DFT results

[SevenNet-l3i5 (machine-learned potential)] monoclinic In2AlSc4YN8 (Pm, no. 6): cell volume per atom = 12.0 Å^3/atom
[PBE] rhombohedral Zn2HgCd2S5 (R3m, no. 160), substitutional Bi impurity at the S site (BiS) (next to 4 Zn), 6.67% Bi-doped: a = 4.123 Å, c-axis lattice parameter = 50.16 Å, mean dopant-site bond length (CN = 4) = 2.703 Å, volumetric strain based on volume per atom = 3.317 %
[PBE] Ni2GeSi, (100)-cut slab, ~9 Å thick, outermost Ge replaced by Pd: E_vac − E_F = 4.78 eV
[r2SCAN+rVV10] rhombohedral Sc2O3 (R-3c, no. 167): compression modulus = 193 GPa [observed: Sc2O3 (Ia-3): bulk modulus = 198 GPa (single crystal, equation of state)]
[PET-OMat-S (machine-learned potential)] Ni2B (I4/mcm), (101) surface, 6.4 Å film: surface energy σ = 2.27 J m⁻²
[r²SCAN] TiSiC2 (P3m1), (11-20) surface, 9.7 Å film: computed lowest direct bandgap = 1.167 eV
[WC] tetragonal Al2Cu2AgNi (P4mm, no. 99), substitutional Li impurity at the Ni site (LiNi), 1-in-4 replacement (remark: doubtful: it includes the strain energy of another functional's geometry): energy of substitution = 0.49 eV
[HSE06@PBE] hexagonal AlInO3 (P63/mmc, no. 194), (10-10) face, 11.3 Å thick: computed E_gap = 2.94 eV
[PBEsol] orthorhombic GeSi7 (Cmm2, no. 35), (010) face, 19.0 Å slab, dangling bonds saturated with H (remark: doubtful: it includes the strain energy of another functional's geometry): surface energy referenced to the bulk and molecular H2 = 0.441 J m⁻²
[HSEsol] trigonal Mg3P2 (P-3m1, no. 164), (11-20) face, 6.2 Å thick: VBM depth below vacuum = 5.03 eV
[PBE] Sr4MoRuO8 (Cmmm): E_form = -2.36 eV per atom
[r²SCAN] cubic BaZrO3 (Pm-3m), neutral Zr vacancy, 40-atom cell: mean outward NN displacement Δr around the defect = 0.101 Å, maximum atomic displacement in the host lattice = 0.112 Å
[r²SCAN] rock-salt NbC (Fm-3m, no. 225), (110) face, 7.9 Å thick: D(E) averaged from about 0.2 eV below to about 0.2 eV above E_F = 0.446 states/eV per atom
[LDA] PbSn3S2Se2, two-dimensional (2D) nanosheet (remark: doubtful: it includes the strain energy of another functional's geometry): mixing energy relative to isostructural Sn2SSe and Pb2SSe sheets = 5.077 meV per atom
[PBE] monoclinic SnSiGe (Cm, no. 8), (010) face, 6.3 Å slab, dangling bonds saturated with H: VBM depth below vacuum = 4.76 eV
[PET-OMat-S (machine-learned potential)] CsRbPdCl6 (F-43m), neutral Cl vacancy, 36-atom cell, from the pure elements: E_form = 1.16 eV
[PBE] PtCo, (110)-cut slab, ~11 Å thick, outermost Pt replaced by Si: total magnetic moment per atom = 0.87 μB/atom
[PBE+D3(BJ)] trigonal CdZn3Cl6Br2 (P3m1, no. 156) (remark: doubtful: the cell and its end members may not have kept one structure): alloy formation enthalpy from the P3m1 parent compounds Cd2Cl3Br and Zn2Cl3Br = 11.15 meV per atom
[PBE] monoclinic Al4P2AsSb (Cm, no. 8): min. internuclear distance = 2.386 Å
[PBEsol] Bi2FeAlO6 (R3), Si substituting for Al, 1 in 4: net spin magnetisation per cell = 19 μB, largest atomic spin magnetic moment = 3.907 μB
[AM05] orthorhombic Ag2Sr (Imma, no. 74), (110) face, 4.1 Å thick (remark: doubtful: it includes the strain energy of another functional's geometry): surface energy σ = 0.89 J m⁻²
[PET-MAD-S 1.6 (machine-learned potential)] monoclinic AlSc2N3 (C2/m, no. 12): cell volume per atom = 10.4 Å^3/atom
[revPBE] trigonal PtSSe (P-3m1, no. 164), two-dimensional (2D) nanosheet, 2-layer: electron affinity = 4.16 eV
[PBEsol] orthorhombic Pb3S2Se (Immm, no. 71): cell volume per atom = 26.6 Å^3/atom